Calculated properties

In the lab, ZrCo (Pm-3m) shows a = 3.194 Å (diffraction). At the vdW-DF3-opt2 level, CsCl-type ZrCo shows a unit cell dimension a of 3.157 Å.